Calculated properties

With PBE, we obtain for the (010) surface of GeZrO4 [P21/m] (5.6 Å film) an electron affinity of 3.56 eV.
With PET-OMat-S (machine-learned potential), we obtain for OsNi3B4 [Pm] an atomic volume of 8.6 Å³ per atom.
Calculations on the (11-20) LaY4N5 surface [R-3m] (3.5 Å thick film) with r2SCAN+rVV10 yield an electron affinity of 1.70 eV.
With PBE, we obtain for the (100) scandium orthotantalate surface [I-4m2] (5.9 Å thick film) an ionization potential (IP) of 6.33 eV.
Calculations on a 2D form of antimony(III) selenide [Pnma] (layer number N = 1) with PBE+D3(BJ) yield a cleaving energy of 0.55 J m⁻².
Calculations on the (0001) 4H-elemental silver surface [P63/mmc] (12.1 Å thick film) with SCC-DFTB (tight binding) yield a surface energy γ of 1.07 J m⁻². In the lab, Ag (Fm-3m) shows a mean surface energy of 1.1 J/m² (solid-vapour, at the melting point).
Calculations on N-site P (site 4 of 4) in TiMoN2 [P3m1] (dopant: P, 6.25%) with PBE yield a near-Fermi-level density of states (DOS, window half-width ≈ 0.4 eV) of 0.519 states/eV per atom, a near-EF spin polarization of -2.18 %, a net spin magnetisation per cell of 1.765 μ_B and a maximum atom-resolved spin moment of 0.240 μ_B.
Calculations on the (11-20) surface of PbSnSSe [R3m] (4.3 Å film) with HSE06 yield a computed bandgap energy of 1.97 eV.
With LDA, we obtain for the (10-10) surface of Al5GaN6 [P31m] (9.4 Å film) an ionization potential (IP) of 6.09 eV.
With r2SCAN, we obtain for gamma-phosphorus(V) nitride an atomic volume of 9.3 Å³ per atom. In the lab, it shows a volume of 9.25 Å³/atom (diffraction).
Calculations on the (11-20) InGaNAs surface [R3m] (3.7 Å thick film) with PET-MAD-S 1.6 (machine-learned potential) yield a surface energy γ of 0.56 J m⁻².
With PBEsol, we obtain for the (010) InGaAlP3 surface [Cm] (7.9 Å thick film) a surface energy γ of 0.82 J m⁻².
Calculations on a neutral N-site vacancy (site 4 of 8) in ordered Ge1.5Si1.5N4 [Cc] (calculated in a cell of 28 atoms) with PBE yield an average nearest-neighbor outward relaxation at the defect site of -0.072 angstrom and a maximum change in position of a host atom of 0.159 angstrom.
With PBEsol, we obtain for ordered AlAs0.5Sb0.5 [Cm] a unit-cell parameter a of 7.253 angstrom, a lattice constant b of 4.188 angstrom, a c-axis lattice parameter of 7.272 angstrom, a mass per unit volume of 3.996 g/cm³, a mean NN distance of 2.518 angstrom and a Sb–neighbour distance averaged over the 4 closest atoms of 2.626 angstrom.
With LDA, we obtain for the (11-20) surface of wurtzite InSb [P63mc] (9.2 Å film) an electron affinity of 3.79 eV. Measurements on InSb (zincblende, F-43m) find an electron affinity of 4.59 eV (298 K).
Calculations on C-site P (site 3 of 4) in Ta5NbC6 [P2/m] (dopant: P, 16.7%) with PBEsol yield a near-Fermi-level density of states (DOS, window half-width ≈ 0.4 eV) of 0.394 states/eV per atom.
With PBE+D4, we obtain for the (110) sphalerite-type cadmium(II) selenide surface (10.9 Å thick film) an electron affinity of 4.43 eV. In the lab, CdSe (hexagonal, P63mc) shows an electron affinity of 4.95 eV.
With PBE0, we obtain for γ-aluminium hydride a computed largest gap near EF of 5.032 eV and a computed HOMO-LUMO gap of 5.032 eV. Experiment gives AlH3 (R-3c) an optical gap of 3.72 eV (powder, UV-vis diffuse reflectance absorption edge).
With r2SCAN, we obtain for a neutral Te vacancy (site 2 of 3) in a sheet of Bi4SeTe5 (20-atom cell) (remark: doubtful) an electron affinity of 4.39 eV.
With PBE+D3(BJ), we obtain for a sheet of Sn3GeS4Se4 [P3m1] (2 layers) (remark: doubtful) an ionization potential (IP) of 6.24 eV.
With r2SCAN, we obtain for manganese(II) pyrovanadate [C2/m] an atomic volume of 12.4 Å³ per atom. In experiments on Mn2V2O7 (C2/m), the volume is 12.85 Å³/atom (diffraction).
Calculations on ordered W0.5Mo0.5 [Cmmm] with PBEsol yield a unit-cell parameter a of 3.143 angstrom, a lattice constant b of 4.455 angstrom, a c-axis lattice parameter of 4.430 angstrom, a mass per unit volume of 14.98 g/cm³, a mean NN distance of 2.716 angstrom and a separation of the closest pair of atoms of 2.716 angstrom.
With PBEsol, we obtain for the (11-20) surface of Ru4Co3 [R-3m] (6.5 Å film) a magnetization M of 0.58 μB/atom.
Calculations on Al3As2Sb [P3m1] with PBEsol yield a unit-cell parameter a of 4.133 angstrom and a c-axis lattice parameter of 10.13 angstrom.